Simulation summary

HSE06 predicts that NbSnPtS₆ (#156) (shear strain of +1.12% between the [1-100] and [11-20] directions) has a computed band gap of 0.00 eV.

r²SCAN+D3(BJ) gives C₁₇H₂₂B₁₀ (#2) (external pressure of 0.5 GPa) (remark: doubtful: the cell isn't fully relaxed) a computed band gap of 2.05 eV.

As measured, unstrained Nb3Ir (Pm-3n) has a band gap of 0 eV (a metal, no gap). rMS-RPBEl gives Nb₃Ir (#223) (+1.2% equibiaxial strain in (111)) a computed band gap of 0.00 eV.

HSE06 gives Au₂InSn (#123) a computed band gap of 0.00 eV.

HSE06 gives Ti₃Ni (#223) a computed band gap of 0.00 eV.

As measured, unstrained S (Fddd) has a band gap of 2.65 eV (direct). evGW0@r²SCAN gives S (Pnnm) (+3% biaxial strain in the (001) plane) a computed band gap of 4.02 eV.

HSE06 gives Pb₂KCuS₂F₂ (#115) a computed band gap of 2.37 eV.

As measured, TlPbI3 (Cmcm) has a band gap of 2.3 eV (indirect). r²SCAN0 gives TlPbI₃ (thallium lead iodide) (#62) a computed band gap of 3.91 eV.